| formula | space group | system | expt. | method | remark | result |
|---|---|---|---|---|---|---|
| (100)-oriented CoNiGeSi surface | P21 | film 9.2 angstroms in thickness | - | SevenNet-l3i5 (machine-learned potential) | - | surface energy 1.03 J/m2 |
| Na4BrCl3 | Pm-3m | - | - | DFT (PBEsol) | - | theoretical density 2.493 g/cm^3; average nearest-neighbor distance 2.850 Å; lattice constant a 5.701 Å; average distance d_avg from Cl to the 6 nearest atoms 2.850 Å; average distance d_avg from Br to the 6 nearest atoms 2.850 Å |
| (0001)-oriented InAl3 surface | P63/mmc | film 12.8 angstroms in thickness | - | DFT (PBE) | - | average nearest-neighbor distance 2.870 Å; film thickness (nucleus to nucleus) 10.86 Å; minimum interatomic distance 2.747 Å |
| (001)-oriented NaCl-type lutetium bismuthide surface | - | film 6.1 angstroms in thickness | - | DFT (PBEsol) | doubtful | electronic density of states near the Fermi level (within about 0.2 eV) 0.119 states/eV per atom |
| K2Ag2SeTe | P4mm | neutral Ag self-interstitial (Ag_{i}), 24-site supercell | - | PBE+D4 | - | theoretical largest spacing between adjacent energy levels near the Fermi level 0.765 eV; theoretical ε(lowest unoccupied) − ε(highest occupied) 0.000 eV |
| Pb6SiO8 | P63mc | - | - | HSE06@PBE | - | theoretical largest spacing between adjacent energy levels near the Fermi level 3.232 eV; theoretical ε(lowest unoccupied) − ε(highest occupied) 3.232 eV |
| CsCrP2Te7 | C2 | - | - | DFT (PBE) | - | average distance d_avg from P to the 4 nearest atoms 2.543 Å |
| Na6MnCl8 | Fm-3m | neutral missing Cl atom (v_{Cl}) (5-fold site), 30-site supercell | - | DFT (PBEsol) | - | mean outward relaxation of the nearest neighbours around the defect 0.010 Å; greatest distance moved by any host atom 0.135 Å |
| (110)-oriented VNiP surface | F-43m | film 3.8 angstroms in thickness | - | DFT (PBEsol) | - | workfunction 4.37 eV |
| GaAl5N6 | Cm | neutral Ga-on-Al antisite (Ga_{Al}) (site 3 of 5), 36-atom cell, μ_i = μ_i(pure element) | - | DFT (r2SCAN) | - | formation energy 1.98 eV |
| (001)-oriented monoclinic aluminum niobate surface | - | film 12.3 angstroms in thickness | - | DFT (PBE) | - | electron affinity (EA) 3.62 eV |
| Cs2PbSnI6 | Pmc21 | - | CsPb0.5Sn0.5I3 (alloy, Pnma): band gap = 1.34 eV (film, optical absorption) | PBE0@PBE | - | theoretical band gap E_g 3.40 eV |
| NiTe2 | C2/m | Co substituting for Ni, under -0.75% of biaxial strain in the (10-10) plane, 1 in 8 | - | rev-vdW-DF2 | - | electronic density of states near the Fermi level (within about 0.4 eV) 0.516 states/eV per atom |
| K2NiO2 | I4/mmm | - | - | DFT (PBE) | - | magnetization M 0.40 Bohr magnetons per atom |
| GeSi7 | R3m | neutral H interstitial, under +1% of biaxial strain in the (0001) plane ({111} on the underlying cubic axes), 32-atom cell, from the pure elements | - | DFT-LDA | - | formation energy 1.22 eV |
| TiAl2 | Cmmm | (100) surface, 5.9 Å film | - | DFT-LDA | - | electronic density of states near the Fermi level (within about 0.2 eV) 0.713 states/eV per atom |
| Si3Ge5 | P-43m | - | - | DFT (PBEsol) | doubtful | ΔE_mix vs. Fd-3m Si and Fd-3m Ge 20.66 meV/atom |
| CoCuSi2 | - | (010) slab, around 12 Å in thickness, indices relative to the ordered structure's axes, outermost Cu exchanged for Li | - | DFT (PBE) | - | electronic density of states near the Fermi level (within about 0.2 eV) 0.428 states/eV per atom |
| InGaO3 | R-3 | (0001) surface, 4.7 Å film | - | DFT (PBEsol) | - | average nearest-neighbor distance 1.993 Å; film thickness (nucleus to nucleus) 3.035 Å; minimum interatomic distance 1.992 Å |
| Zr5TiN6 | Pmmm | - | - | DFT (PBEsol) | - | electronic density of states near the Fermi level (within about 0.4 eV) 0.348 states/eV per atom |
| (010)-oriented TaWSi4 surface | Cmmm | film 4.0 angstroms in thickness | - | optB86b-vdW | - | electronic density of states near the Fermi level (within about 0.2 eV) 1.098 states/eV per atom |
| Sn | P63/mmc | (0001) surface, 7.5 Å film, hydrogen-capped | bulk Sn (α (gray tin), Fd-3m): band gap = 0.0 eV (zero-gap) | DFT (r2SCAN) | - | theoretical minimum direct energy gap 0.539 eV |
| Hf4C3N | Pm-3m | neutral N-on-C antisite (N_{C}), 32-site supercell | - | DFT (PBE) | - | electronic density of states near the Fermi level (within about 0.4 eV) 0.188 states/eV per atom |
| tantalum (Ta) | Im-3m | (110) slab, film 9.3 angstroms in thickness | work function = 4.8 eV (bcc, (110) face) | DFT (PBEsol) | - | workfunction 4.91 eV |
| CrCo3Si4 | R3 | neutral missing Co atom (v_{Co}), 32-site supercell | - | DFT (PBEsol) | - | electronic density of states near the Fermi level (within about 0.4 eV) 0.750 states/eV per atom; spin polarization near E_F -4.95 %; highest spin magnetic moment among all atomic sites 0.702 μ_B |
| (11-20)-oriented HfMoN2 surface | P-6m2 | film 6.0 angstroms in thickness | - | BLYP | - | workfunction 3.31 eV |
| Ga2InP3 | P3m1 | Ge dopant on a Ga site (Ge_{Ga}) (site 1 of 2), 1 out of 8 | - | DFT-LDA | doubtful | cell spin magnetic moment 0.000 μ_B; highest spin magnetic moment among all atomic sites 0.000 μ_B |
| Sr2CaMgF8 | I4/mmm | - | - | DFT (r2SCAN) | - | theoretical band gap E_g 6.88 eV |
| GeCSi10 | Cm | - | - | DFT (PBE) | - | harmonic mean of the directional hole effective masses 0.239 m_0; shear modulus (VRH average) 68.32 GPa; Hill-averaged Young's modulus 165.4 GPa; Γ-point frequency of the computational cell's topmost phonon branch 649.6 cm-1; alloy formation enthalpy from the C2/m parent compounds GeSi5 and CSi5 -5.433 meV/atom; VRH Poisson's ratio 0.211 |
| MgSnO3 | C2/m | (001) surface, 18.1 Å film | - | DFT (PBEsol) | - | VBM depth below vacuum 7.09 eV |
| LiSbS2 | C2/c | biaxial ε_∥ = +0.5% on (100) ≡ {112}_tet | - | DFT-LDA | - | theoretical ε(lowest unoccupied) − ε(highest occupied) 0.000 eV |
| MgZnO2 | P3m1 | neutral O vacancy (next to 1 Mg and 3 Zn), under -4.5% of biaxial strain in the (0001) plane, 36-atom cell, from the pure elements | - | PBE+D3 | doubtful: it includes the strain energy of another functional's geometry | formation energy 3.92 eV |